Calculated properties

Calculations on Ba3Lu4O9 in R32, No. 155 (biaxial ε_∥ = -2%, (0001) plane) with r2SCAN yield a volume of 15.7 A^3/atom. Measurements on unstrained Ba3Lu4O9 (R3) find a volume of 16.24 Å³/atom (diffraction).
Calculations on ZrRuAuZn in Pmmm, No. 47 with SG4 yield a volume of 15.9 A^3/atom.
With EAM (force field), we obtain for TaNi5 in Cmmm, No. 65 a volume of 11.6 A^3/atom.
Calculations on Ti2Ru in P-3m1, No. 164 with WC yield an E_form of -0.46 eV per atom.
With SevenNet-0 (machine-learned potential), we obtain for BaAuSn in P-6m2, No. 187 an elastic constant C44 of 12.72 GPa, a Poisson's ratio (Hill) of 0.357, a polycrystalline longitudinal sound velocity of 2.793 km s⁻¹, a polycrystalline transverse sound velocity of 1.316 km s⁻¹ and a Debye temperature from elastic wave velocities of 138.0 K.
Calculations on TaB4 in P63/mmc with PBEsol yield a ρ(300 K) of 13.1 micro-ohm cm.
With PET-OMAD-S (machine-learned potential), we obtain for Y2Pt3PdZn2 in P3m1, No. 156 an E_form of -0.91 eV per atom.
With PBEsol, we obtain for Cu2InBTe3Se in P1 a volume of 23.9 A^3/atom.
With AM05, we obtain for B1 ZrN (+3% strain applied along the [111] axis) a bulk resistivity × MFP, basal plane of 6.898 10⁻¹⁶ Ω m², a ρ_0 × λ (∥ c) of 6.992 10⁻¹⁶ Ω m², a strain energy of 10.36 meV/atom and an applied uniaxial stress (σ > 0 for tension) of 9.806 GPa.
Calculations on HfTaNbC2 in Imm2, No. 44 (biaxial ε_∥ = +2%, (001) plane) with r²SCAN+SOC yield a mean density of states in a window of roughly ±0.2 eV centred on E_F of 0.309 states/eV per atom.
Calculations on In4N2PAs in I-4 with PBEsol yield a volume of 20.3 A^3/atom.
Calculations on MgSnO3 in R-3c, No. 167 with DSH yield a computed E_gap of 5.21 eV. When MgSnO3 (phase not stated) is measured, the optical gap is 3.38 eV (film, direct allowed, spray-deposited from 1:1 Mg:Sn solution, annealed at 500 C, Tauc plot).
With MACE-MPA-0 (machine-learned potential), we obtain for Ba3MgO4 in Cmmm an E_form of -2.40 eV per atom.
Calculations on Ta2NbWRu2 in Cmmm, No. 65 (+3% axial strain along [001] at fixed cross-section) with r2SCAN (remark: without LO-TO splitting) yield a top zone-centre optical mode of 226 cm-1.
With HSE06, we obtain for Cd2HgZnS4 in Pmm2, No. 25 a wavenumber of the lowest-lying optical phonon at the Brillouin zone centre (negative if imaginary) of 34.94 cm-1.
With LDA, we obtain for Rb2KTlCl4 in P2/m, No. 10 a computed E_gap of 3.67 eV.
Calculations on Na2CdI4 in I-42m, No. 121 with HSE06 (remark: without LO-TO splitting) yield a top zone-centre optical mode of 148 cm-1.
With PBEsol, we obtain for Tl2SnTe in I-42d, No. 122 a K_0 of 29 GPa.
Calculations on Cs2Be2Br5Cl in Cm, No. 8 with MS2 (remark: doubtful: it includes the strain energy of another functional's geometry) yield an E_form of -1.59 eV per atom.
Calculations on KO in P42/mnm, No. 136 with r2SCAN (remark: doubtful: it relaxed to a cell whose proportions differ from the given one's by over 8%) yield a computed E_gap of 2.55 eV.
With r2SCAN, we obtain for AuCd-type MoPt (biaxial ε_∥ = -0.8%, (010) plane) a volume of 15.0 A^3/atom.
With r²SCANh, we obtain for Cd4AsP7 in P2, No. 3 a computed E_gap of 1.46 eV.
Calculations on Zn3Al in Cmmm with vdW-DF-cx yield a K_0 of 81 GPa.
Calculations on MgCuSi in P4/nmm, No. 129 with PET-OMAD-S (machine-learned potential) yield an elastic constant C44 of 40.81 GPa, a Poisson's ratio (Hill) of 0.290, a polycrystalline longitudinal sound velocity of 5.669 km s⁻¹, a polycrystalline transverse sound velocity of 3.082 km s⁻¹ and a Debye temperature from elastic wave velocities of 410.2 K.
Calculations on Rb5NaC2O6F2 in Pm, No. 6 with SevenNet-l3i5 (machine-learned potential) yield an E_form of -1.96 eV per atom.
With MS1, we obtain for Y2Fe4Si3Ge in Amm2, No. 38 ((001) plane strained biaxially by +2.4%, remaining dimensions unchanged) a mean density of states in a window of roughly ±0.2 eV centred on E_F of 0.707 states/eV per atom.
With r2SCAN, we obtain for orthorhombic PtSi (+1% strain applied along the [001] axis) an a-axis length of 5.603 Å, a unit-cell parameter b of 3.597 Å, a cell length c of 6.003 Å, a density ρ of 12.25 g cm⁻³, an average nearest-neighbour interatomic distance of 2.417 Å and a d_min(Si–first shell) of 2.417 Å. Experiment gives PtSi (Pnma) a = 5.595, b = 3.603, c = 5.932 Å (diffraction, on the paper's own axes). Experiment gives unstrained PtSi (orthorhombic, Pnma) a density of 12.4 g/cm³ (298 K).
Calculations on Mg2Mo3O8 in P63mc with PBEsol+DMFT yield a maximum long-time d-shell magnetic moment in the paramagnetic phase of 0.000 Bohr magnetons and a maximum equal-time d-shell moment of 1.579 Bohr magnetons.
With PBEsol, we obtain for WRu3Al2 in P4/mmm, No. 123 (biaxial ε_∥ = -2%, (100) plane) a computed E_gap of 0.00 eV.
Calculations on HfGeO4 in I-4m2, No. 119 with r2SCAN yield a volume of 12.2 A^3/atom. Measurements on HfGeO4 (I41/a) find a volume of 10.34 Å³/atom (diffraction).
Calculations on Ta2Se5 in Cmmm, No. 65 with optB86b-vdW yield an E_form of -0.33 eV per atom.
With LDA, we obtain for AuCu2In in P4/mmm, No. 123 (remark: without LO-TO splitting) a top zone-centre optical mode of 200 cm-1.